{"formula": "orthorhombic SnCa2", "xc": "DFT-r2SCAN", "calculated direct gap Eg,dir [eV]": 0.149, "experiment": "band gap 0.9 eV (PbCl2 type)"}
{"formula": "NbTaLi2O6", "sg": "R3", "xc": "DFT-HSE06", "calculated VBM–CBM gap [eV]": 5.06}
{"formula": "Mg2GeO4", "sg": "I-42d", "xc": "DFT-PBEsol", "volume [Å3/atom]": 12.1, "experiment": "Mg2GeO4 (Fd-3m): volume 10.01 Å³/atom (diffraction)"}
{"formula": "tetragonal GeO2", "xc": "HSE06@PBE", "calculated VBM–CBM gap [eV]": 2.93, "experiment": "band gap 4.68 eV (rutile)"}
{"formula": "GaSc2N3", "sg": "P-3m1", "xc": "DFT-PBE", "a-axis lattice constant [angstrom]": 3.161, "cell length c [angstrom]": 7.588, "volumetric mass density [g cm⁻³]": 5.100, "mean distance to the closest neighbouring atom [angstrom]": 2.210, "avg. distance from Ga to its 6 NNs [angstrom]": 2.183}
{"formula": "Al3PAs2", "sg": "P3m1", "case": "(11-20) surface, 6.0 Å film", "xc": "PBE0@PBE", "calculated VBM–CBM gap [eV]": 1.68}
{"formula": "NbVN2", "sg": "Cmc2_1", "case": "(1 1 0) surface, 3.9 Å film", "xc": "DFT-PBE", "calculated VBM–CBM gap [eV]": 0.00}
{"formula": "Sn2Ge2SeS2Te", "sg": "Pm", "xc": "DFT (LDA)", "remark": "doubtful: the gap is so narrow that the bands may be inverted", "me* [m₀]": 0.29}
{"formula": "NiCo2Ti3Si3", "sg": "Amm2", "case": "(1 1 0) surface, 3.5 Å film", "xc": "DFT-r2SCAN", "remark": "doubtful: it includes the strain energy of another functional's geometry", "surface energy [J m⁻²]": 2.49}
{"formula": "Pb4SnSe3Te2", "sg": "R3m", "case": "(11-20) surface, 4.5 Å film", "xc": "DFT-PBE", "surface energy [J m⁻²]": 0.16}
{"formula": "Al2NiCo", "sg": "P2_1", "xc": "optB88-vdW", "average DOS within approximately ±0.2 eV of the Fermi level [states/eV per atom]": 0.753}
{"formula": "Mo2W5", "sg": "C2/m", "case": "(0 0 1) surface, 5.3 Å film", "xc": "DFT-PBE", "E_vac − EF [eV]": 3.79}
{"formula": "Sn4PbSeTe4", "sg": "I4mm", "case": "(1 1 0) surface, 9.6 Å film", "xc": "DFT-PBE", "ionisation energy [eV]": 4.37}
{"formula": "m-HfO2", "case": "(0 0 1) surface, 7.8 Å film", "xc": "DFT (LDA)", "conduction band minimum below the vacuum level [eV]": 3.43, "experiment": "HfO2 (phase not stated): electron affinity 2.7 eV"}
{"formula": "MoFePSb", "sg": "Pm", "case": "tungsten substituting for molybdenum (W_Mo) (site 2 of 2), 12.5% W", "xc": "DFT-PBE", "average DOS within approximately ±0.4 eV of the Fermi level [states/eV per atom]": 0.797, "spin polarization near EF [%]": -19.37, "total spin moment ms of the cell [Bohr magnetons]": 8.194, "maximum atom-resolved spin moment [Bohr magnetons]": 1.099}
{"formula": "CoAl3", "sg": "P4/mmm", "case": "Mn substituting for Co, 1 in 8", "xc": "DFT-r2SCAN", "average DOS within approximately ±0.4 eV of the Fermi level [states/eV per atom]": 0.432, "spin polarization near EF [%]": -4.50, "total spin moment ms of the cell [Bohr magnetons]": 2.189, "maximum atom-resolved spin moment [Bohr magnetons]": 2.845}
{"formula": "SnTiS2Se2", "sg": "C2/m", "xc": "optB88-vdW", "average DOS within approximately ±0.2 eV of the Fermi level [states/eV per atom]": 0.291}
{"formula": "W3TaSi8", "sg": "Cmmm", "case": "(0 1 0) surface, 7.9 Å film", "xc": "DFT-PBE", "remark": "doubtful: it includes the strain energy of another functional's geometry", "surface energy [J m⁻²]": 2.32}
{"formula": "Ga3Te2Se", "case": "ultrathin sheet", "xc": "DFT-PBE", "ΔE_mix vs. isostructural 2D GaTe and 2D GaSe [meV/atom]": 8.609}
{"formula": "AgO", "sg": "P42/mmc", "case": "neutral H interstitial, 32-atom cell", "xc": "DFT-r2SCAN", "maximum host-atom displacement Δr_max [angstrom]": 0.077}
{"formula": "4H-SiC", "case": "(10-10) surface, 5.4 Å film, hydrogen-capped", "xc": "DFT-PBE", "excess energy per unit surface area vs. the bulk and free H2 molecules [J m⁻²]": -0.094}
{"formula": "ilmenite SnCdO3", "sg": "R-3", "xc": "SevenNet-0 (machine-learned potential)", "volume [Å3/atom]": 13.6}
{"formula": "Al4GeO8", "sg": "C2/m", "case": "(0 0 1) surface, 7.6 Å film", "xc": "DFT-PBE", "conduction band minimum below the vacuum level [eV]": 4.89}
{"formula": "PdPtS4", "sg": "P2/m", "xc": "PBE+D3(BJ)", "average interlayer spacing [angstrom]": 4.541}